| compound | space group | theory | mean atomic volume [Å³/atom] | measured |
|---|---|---|---|---|
| beta-MnO2 | P42/mnm | r²SCAN+U | 9.2 | volume = 9.24 Å³/atom (diffraction) |
| Cu2SiSeS2 | Cmc21 | r²SCAN | 18.5 | - |
| SnRhNiMn | F-43m | r²SCAN | 14.7 | - |
| V2Sr3O8 | R-3 | r²SCAN | 14.1 | V2Sr3O8 (R-3m): volume = 14.10 Å³/atom (diffraction) |
| Al2S3 | R-3m | r²SCAN+rVV10 | 18.4 | - |
| Na15Ba12HfAs16 | P1 | r²SCAN+rVV10 | 28.1 | - |
| Ni2Ca3O7 | Cmc21 | r²SCAN | 10.8 | - |
| Y16BC7S8 | P-1 | HSE | 19.1 | - |
| PtGe64 | R-3m | r²SCAN+rVV10 | 22.5 | - |
| LaCa8 | I4/mmm | r²SCAN | 42.9 | - |
| PdBaSi | P213 | r²SCAN | 25.1 | - |
| Pt4BaAs6 | C2/c | r²SCAN | 20.1 | - |
| Bi2S3O9 | P21/c | HSE | 15.5 | - |
| In4PbBi4 | I4/m | r²SCAN+rVV10 | 29.2 | - |
| Ti3SiN | P4/mmm | r²SCAN | 13.4 | - |
| InSbSe | Pm | r²SCAN+rVV10 | 33.5 | - |
| Cu4ZrSc5 | P4mm | r²SCAN | 18.4 | - |
| Y2IrO6 | P21/c | r²SCAN | 13.0 | - |
| SnPtSe | P213 | r²SCAN+rVV10 | 20.8 | - |
| ordered Cd0.25Zn0.75Se | P-43m | r²SCANh | 24.1 | - |
| Zn2PtHf | Fm-3m | r²SCAN | 15.3 | - |
| LiCoSn4 | I4/mcm | r²SCAN+rVV10 | 19.8 | - |
| V5O12 | P21/c | r²SCAN+U | 14.7 | - |
| scheelite ReNaO4 | - | HSE | 14.5 | - |